Simulation summary

Within SevenNet-l3i5 (machine-learned potential), As6BGa5 [P3m1, trigonal] ((10-10) plane strained biaxially by -3%) is found to have an energy relative to the unstrained cell of 13.45 meV/atom and a mean in-plane stress, positive in tension of -3.304 GPa. Within rev-vdW-DF2, ordered GeS0.25Te0.75 [Pm, monoclinic] ((001) plane strained biaxially by +1.5%) is found to have a lattice constant a of 4.383 Å, a lattice constant b of 4.178 Å, a lattice constant c of 11.93 Å, a density of 5.380 g/cm³, a mean distance to the nearest neighbour of 2.717 Å and a shortest distance from Ge to its first shell of neighbours of 2.490 Å. Within r2SCAN, Fe3Ni5 [Pmm2, orthorhombic] ((001) plane strained biaxially by +1%) is found to have a net magnetic moment of 1.51 μB/atom. DyNi4B4 [P42/nmc] was studied in PBE, where its volume equals 9.9 Å³/atom. Within GW (G0W0 from PBE), SrTiO3 [Amm2] is found to have a calculated band gap of 3.42 eV. Experimentally, SrTiO3 (perovskite) has a band gap of 3.2 eV (approximate value). ordered Sn0.5Si0.5O2 [P2, monoclinic] (at a pressure of 6 GPa) was studied in PBE, where its calculated band gap equals 1.97 eV. Within PBEsol, ordered Zr0.75Hf0.25O2 [P-4m2, tetragonal] ((001) plane strained biaxially by -1%) is found to have a lattice constant a of 3.542 Å, a lattice constant c of 10.38 Å, a density of 7.399 g/cm³, a mean distance to the nearest neighbour of 2.062 Å, a shortest distance from Zr to its first shell of neighbours of 2.065 Å and a longest distance from Zr to its first shell of neighbours of 2.066 Å. Within PBEsol, ordered HfVSi1.5Ge0.5 [Pm, monoclinic] is found to have a density of 8.360 g/cm³, a mean distance to the nearest neighbour of 2.480 Å, a lattice constant a of 5.020 Å, a lattice constant b of 3.625 Å, a lattice constant c of 7.163 Å and a β of the conventional cell of 110.2 °. Within PBE0@PBE, InN3Y2 [I4/mmm, tetragonal] is found to have a calculated smallest direct gap of 2.634 eV. Within PBEsol, Zr2Ti3N5 [I4/mmm] (-0.75% biaxial strain in the (001) plane) is found to have a strain normal to the (001) plane of 0.326 %. ordered Ta0.4Nb0.6P [R-3m, rhombohedral] was studied in r2SCAN, where its volume equals 16.3 Å³/atom. ordered Mg0.5Zn0.5Se [R3m, rhombohedral] was studied in LDA, where its volume equals 23.5 Å³/atom. Sc2O3 [C2/m] was studied in PBEsol, where its hole mass (harmonic mean over directions) equals 2.510 m_e. Within PBE+D3, HLi4P [I41/a, tetragonal] is found to have a hole mass (harmonic mean over directions) of 1.177 m_e, a shear modulus (Hill average) of 15.55 GPa, a Young's modulus (Hill average) of 40.47 GPa, an elastic constant C11 of 47.25 GPa and an elastic constant C12 of 26.82 GPa. PbSnF4 (lead tin fluoride) [C2221, orthorhombic] ((010) plane strained biaxially by +2%) was studied in r2SCAN, where its energy relative to the unstrained cell equals 2.390 meV/atom and its mean in-plane stress, positive in tension equals 1.542 GPa. Within PBEsol, willemite-II silicon nitride [I-43d, cubic] ((110) plane strained biaxially by -1.5%) is found to have an energy relative to the unstrained cell of 7.854 meV/atom and a mean in-plane stress, positive in tension of -8.795 GPa. ordered Hg0.5Mg0.5Se [P63mc, hexagonal] was studied in r2SCAN, where its lattice constant a equals 4.297 Å, its lattice constant c equals 13.96 Å, its density equals 5.694 g/cm³ and its mean distance to the nearest neighbour equals 2.606 Å. Within PBEsol, GeO8Si2Zr [C2/m, monoclinic] (at a pressure of 6 GPa) is found to have a calculated smallest direct gap of 3.042 eV. Ca2GeO4 (calcium orthogermanate) [P63mc, hexagonal] was studied in PBEsol, where its mean electron effective mass equals 0.42 m_e. GaO3Sc [Cm, monoclinic] (fixed ScAlO3 cell) was studied in PBE, where its calculated smallest direct gap equals 3.184 eV. Within PBE, ordered Cd0.2Zn0.8Se [I-4m2, tetragonal] ((001) plane strained biaxially by -2.4%) is found to have a hole mass (harmonic mean over directions) of 0.201 m_e, an energy relative to the unstrained cell of 6.491 meV/atom and a mean in-plane stress, positive in tension of -1.695 GPa. Within PBE+U, BaCrNiO4 [Pmmn, orthorhombic] is found to have a net magnetic moment of 0.57 μB/atom. Within WC, rhombohedral aluminum carbide ((0001) plane strained biaxially by +3%) is found to have a volume of 12.2 Å³/atom. In the lab, unstrained Al4C3 (R-3m) shows a volume of 11.42 Å³/atom (diffraction). Within GFN1-xTB (tight binding), ordered Ge0.25Si0.75 [P2/m, monoclinic] is found to have a bulk modulus of 82 GPa. Within PBEsol, Rb2Pd3Se4 [Fddd] is found to have a lattice constant a of 6.346 Å, a lattice constant b of 11.08 Å, a lattice constant c of 26.97 Å, a density of 5.646 g/cm³, a mean distance to the nearest neighbour of 2.709 Å and a shortest distance from Rb to its first shell of neighbours of 3.610 Å. Experimentally, it has a = 11.075, b = 27.094, c = 6.355 Å (orthorhombic Fddd, layered kagome, powder XRD, on the paper's own axes). Within PBEsol, a sheet of SnSSe is found to have a lowest optical phonon at the zone centre (negative if imaginary) of 133.7 cm⁻¹. ordered Hf0.5Ti0.5Si [P21/m, monoclinic] (+2% [010] uniaxial strain) was studied in PBE, where its density of states within about 0.2 eV of the Fermi level equals 0.270 states/eV per atom, its energy relative to the unstrained cell equals 3.559 meV/atom and its uniaxial stress, positive in tension equals 3.684 GPa. Within LDA, ordered PtGe0.25Si0.75 [Pm, monoclinic] ((100) plane strained biaxially by -2.4%) is found to have a density of states within about 0.2 eV of the Fermi level of 0.259 states/eV per atom. wurtzite HgS [P63mc] was studied in CHGNet 0.3.0 (machine-learned potential), where its volume equals 27.0 Å³/atom. Experiment gives HgS (F-43m) a volume of 25.05 Å³/atom (diffraction). Within SevenNet-0+D3(BJ) (machine-learned potential), CaH2I2K2 [P4/mmm, tetragonal] is found to have a volume of 31.4 Å³/atom. ordered Hf0.25Ti0.75Si [Pmma, orthorhombic] was studied in MACE-MPA-0 (machine-learned potential) (remark: doubtful: it relaxed to a cell whose proportions differ from the given one's by over 8%), where its volume equals 15.4 Å³/atom. Sb7Sn [R3m, rhombohedral] was studied in LDA, where its formation energy equals 0.00 eV/atom.